| crystal | symmetry | case | theory | remark | result | experiment |
|---|---|---|---|---|---|---|
| BaMnSn | P4/nmm | - | PBEsol+SOC | - | largest local magnetic moment (spin contribution) 3.872 Bohr magnetons; max. abs. orbital moment on a single atom 0.023 Bohr magnetons | - |
| Na$_{3}$Ti$_{2}$CoO$_{6}$ | C2/m | - | r2SCAN | - | largest local magnetic moment (spin contribution) 2.140 Bohr magnetons; NaCoO$_{2}$–NaTiO$_{2}$ mixing energy (R-3m endmembers as reference) -156.4 meV atom⁻¹ | - |
| MnTe (manganese(II) telluride) | Cmc2$_{1}$ | +1.6% [100] uniaxial strain | LMBJ | - | largest local magnetic moment (spin contribution) 4.070 Bohr magnetons | unstrained MnTe (hexagonal NiAs type, P63/mmc): ordered moment 4.8 μB (for Mn, neutron diffraction) |
| NiPSe3 | C2/m | - | r2SCAN | not the ground state | largest local magnetic moment (spin contribution) 1.363 Bohr magnetons | - |